Calculated properties

rhombohedral Ta2CrCo3 (R-3m) / vdW-DF2 / volume: 13.7 Å³/atom
orthorhombic CuAl3 (Pmmn) / LDA / volume: 14.4 Å³/atom
tetragonal ordered In0.5Al0.5P (P-4m2), biaxial ε_∥ = +2%, (001) plane / r²SCAN / volume: 23.3 Å³/atom
rhombohedral potassium metaniobate (R3m), +1.5% [1-100] uniaxial strain / TM / volume: 13.2 Å³/atom; vs experimental value: unstrained KNbO3 (P4mm): volume = 12.98 Å³/atom (diffraction)